{"formula": "HgYCsSe3", "sg": "Cmcm", "xc": "HSE06", "computed least direct gap [eV]": 2.36, "computed band gap with spin-orbit coupling [eV]": 2.26, "experiment": "band gap = 2.54 eV (orthorhombic, single crystal, (001) face, measured on (001) crystal face), band gap = 2.54 eV (single crystal, (001) face, single-crystal optical absorption)"}
{"formula": "Ga2Au2Te3Se", "sg": "C2", "xc": "HSE06", "computed band gap [eV]": 0.24}
{"formula": "chalcopyrite silver selenogallate(110) surface", "sg": "I-42d", "xc": "r2SCAN+rVV10", "semilocal electron affinity [eV]": 4.82, "semilocal ionisation energy [eV]": 5.66}
{"formula": "keutschite (Cu2AgAsS4)", "xc": "r²SCAN", "net moment [μB per atom]": 0.00}